Simulation summary

band alignment in G0W0 (on r2SCAN's bands) gives the (0001) face of TlSmS2 [R-3m, rhombohedral] (remark: 4f levels left out) a G0W0 ionization potential of 4.89 eV, an EA (G0W0) of 2.15 eV, a height of the G0W0 conduction band minimum above the proton reduction level at pH 7 of 1.88 eV, a depth of the G₀W₀ valence band maximum below the water oxidation level at pH 7 of -0.36 eV and a G₀W₀ minimum band-edge margin for overall water splitting at neutral pH on the lowest-energy surface of -0.36 eV. band alignment in G0W0 (on r2SCAN's bands) predicts that the (110) face of Al2SiTe [I-42d, tetragonal] (atoms: as cut) has a G0W0 ionization potential of 5.66 eV and an EA (G0W0) of 3.84 eV. band alignment in G0W0 (on r2SCAN's bands) gives the (010) face of InAsTe3 [Cmc21, orthorhombic] a G0W0 ionization potential of 5.68 eV and an electron affinity χ of the lowest-energy surface from G_0W_0 of 5.14 eV. band alignment in G0W0 (on r2SCAN's bands) predicts that the (10-11) face of CaMg2Sb2 [P-3m1, trigonal] has a G0W0 ionization potential of 4.55 eV and an electron affinity χ of the lowest-energy surface from G_0W_0 of 2.70 eV. band alignment in G0W0 (on r2SCAN's bands) predicts that the (001) face of BaSrTa2O7 [Immm, orthorhombic] has a G0W0 ionization potential of 5.56 eV and an electron affinity χ of the lowest-energy surface from G_0W_0 of 1.32 eV. band alignment in G0W0 (on r2SCAN's bands) gives the (10-10) face of ErBiO3 [R3c, rhombohedral] (remark: from the mean of two faces 0.4 eV apart; a learned potential puts a cut that couldn't be used 0.28 J/m² lower; 4f levels left out) a G0W0 ionization potential of 6.56 eV, an EA (G0W0) of 1.98 eV, a height of the G0W0 conduction band minimum above the proton reduction level at pH 7 of 2.04 eV, a depth of the G₀W₀ valence band maximum below the water oxidation level at pH 7 of 1.31 eV and a G₀W₀ minimum band-edge margin for overall water splitting at neutral pH on the lowest-energy surface of 1.31 eV. band alignment in G0W0 (on r2SCAN's bands) gives the (100) face of DyVO4 [I41/amd, tetragonal] (atoms: as cut) (remark: 4f levels left out) a G0W0 ionization potential of 8.83 eV and an EA (G0W0) of 3.63 eV. band alignment in G0W0 (on r2SCAN's bands) gives the (010) surface of Ca2Al2O5 [Ima2] a G0W0 ionization potential of 8.05 eV and an EA (G0W0) of 1.63 eV. band alignment in G0W0 (on r2SCAN's bands) gives the (001) face of AsS2 [C2, monoclinic] a G0W0 ionization potential of 6.22 eV and an electron affinity χ of the lowest-energy surface from G_0W_0 of 3.87 eV. G0W0 from r2SCAN, with the vacuum from r2SCAN gives the (103) face of SrAu2Se2 [I41/amd, tetragonal] (against: water) a G0W0 ionization potential of 6.06 eV and an EA (G0W0) of 3.25 eV. band alignment in G0W0 (on r2SCAN's bands) predicts that the (10-10) face of GaN (atoms: as cut) has a G0W0 ionization potential of 6.86 eV and an EA (G0W0) of 3.31 eV. In the lab, the (10-10) surface of GaN (P63mc) shows an electron affinity of 4.06 eV ((10-10) face, scanning tunnelling spectroscopy in vacuum). In the lab, GaN (P63mc) shows an ionisation energy of 7.5 eV (p-type; sum of electron affinity and band gap). band alignment in G0W0 (on r2SCAN's bands) predicts that the (010) face of ScSbS3 [Pnma, orthorhombic] (atoms: as cut) has a G0W0 ionization potential of 5.94 eV and an EA (G0W0) of 3.62 eV.